1. alpha-Sn: DFT (LDA) cell volume per atom 33.0 Å³ per atom; vs measured: volume 34.19 Å³/atom (diffraction)
2. Al4AgNiIr2 [Cmmm, no. 65]: DFT-PBEsol cell volume per atom 13.6 Å³ per atom